Computed values

Crystal  Symmetry  Case  Functional  Remark  Result  expt.
Fe2Co4ZnSi  P4/mmm, #123  (1+1) SL  PBEsol  -  calculated VBM–CBM gap 0.0 eV  -
MnS2  P63/mmc  -  r2SCAN+D3(BJ)  doubtful: it relaxed to a cell whose proportions differ from the given one's by over 8%  volume per atom 18 A^3/atom  MnS2 (Pa-3): volume = 18.76 Å³/atom (diffraction)
C49 zirconium disilicide  -  -  TASK  -  mean density of states in a window of roughly ±0.4 eV centred on EF 0.223 states/eV per atom  -
CaFeRuNi3  P6/mmm, #191  (1+1) SL  PBEsol  -  volume per atom 14 A^3/atom  -